CsCl-type AlNi; DFT-LDA; volume per atom: 11.2 Å3/atom; vs expt.: volume 11.96 Å³/atom (diffraction)
tetragonal Tl3CdNa4 [P-4m2], -2% (100) biaxial strain; revPBE; volume per atom: 27.8 Å3/atom
monoclinic Mo6C5 [C2/m]; PET-OMat-S (machine-learned potential); formation energy from the elements: -0.01 eV atom⁻¹
orthorhombic TiZrSi2 [Pmn21]; GGA-PBEsol; unit-cell parameter a: 3.702 Å; b lattice parameter: 6.696 Å; lattice parameter c: 5.140 Å; mass per unit volume: 5.090 g cm⁻³; average nearest-neighbor distance: 2.526 Å; smallest first-neighbour distance of zirconium: 2.680 Å
PdMoTe4 [P2/m], on the lattice of PtMoTe4; r2SCAN+rVV10; average DOS within approximately ±0.2 eV of the Fermi level: 0.666 states/eV per atom
Co2SiGe [P4/mmm], +2% uniaxial strain along [110]; GGA-PBEsol; volume per atom: 11.3 Å3/atom
monoclinic NiOs3Sb3As5 [Pm], (001) plane strained biaxially by -3%, remaining dimensions unchanged; PET-OMat-S (machine-learned potential); E_strained − E_unstrained: 35.54 meV atom⁻¹; mean biaxial stress (tension positive): -10.85 GPa
hexagonal PtTe [P63/mmc]; GGA-PBEsol (remark: doubtful); average DOS within approximately ±0.2 eV of the Fermi level: 0.605 states/eV per atom; average Fermi velocity: 5.835 10⁵ m/s